Computed values

The (110) surface of Hf5Co4Pd (P4/mmm) (8.8 Å film) was studied in PBEsol, where its magnetic moment per atom equals 0.03 μB per atom.
Within r2SCAN+D3(BJ)+SOC, the (110) surface of Ti2GeSi3 (Pmm2) (4.5 Å film) is found to have a surface energy σ of 1.60 J/m2.
The (11-20) surface of AlNbZrC (#164) (slab thickness = 8.0 Å) was studied in r2SCAN, where its work function equals 3.16 eV.
A neutral Fe-site vacancy in CoFeBaP2 (#119) (25 atoms per supercell, pure elements as reference) was studied in HSE06 (remark: doubtful: it includes the strain energy of another functional's geometry), where its formation energy equals 0.63 eV.
Within r2SCAN, the (110) surface of GaSc3O (#63) (slab thickness = 12.7 Å) is found to have an average nearest-neighbor distance of 2.309 Å, a slab thickness between the outermost nuclei of 11.80 Å and a shortest interatomic distance of 2.082 Å.
Within optB88-vdW, the (100) surface of PdLaSb2 (#129) (slab thickness = 6.7 Å) is found to have a mean density of states in a window of roughly ±0.2 eV centred on E_F of 0.746 states/eV per atom.
Measurements on RbH2PO4 (Fdd2) find a = 10.672, b = 10.8, c = 7.242 Å (diffraction, on the paper's own axes). Within r2SCAN, ferroelectric RbH2PO4 is found to have an a of 10.73 Å, a unit-cell parameter b of 10.89 Å and a unit cell dimension c of 7.279 Å.
The (001) surface of W6V5Ti (#71) (slab thickness = 6.5 Å) was studied in HSE06 (remark: doubtful: it includes the strain energy of another functional's geometry), where its surface energy σ equals 3.35 J/m2.
Within PBEsol, a (010) film of Ti2Nb2In (about 11 Å thick (on the ordered crystal's own axes), with Ga for the outermost In) is found to have a work function of 4.20 eV.
CaB2N3H13 (#14) was studied in HSE06+D3, where its a equals 10.11 Å and its β (conventional cell) equals 117.4 deg.
TlLi2AsSe4 (#121) was studied in r2SCAN, where its electron effective mass equals 1.80 m_0.
Within PET-OMat-S (machine-learned potential), InAgRbCl6 (#5) is found to have a G_Hill of 5.78 GPa, an aggregate Young's modulus Y (VRH) of 15.09 GPa, a Poisson's ratio (Voigt–Reuss–Hill average) of 0.305, a longitudinal wave velocity of the polycrystalline aggregate of 2.645 km s⁻¹, a polycrystalline transverse sound velocity of 1.400 km s⁻¹ and an elastic Debye temperature θ_D of 145.9 K.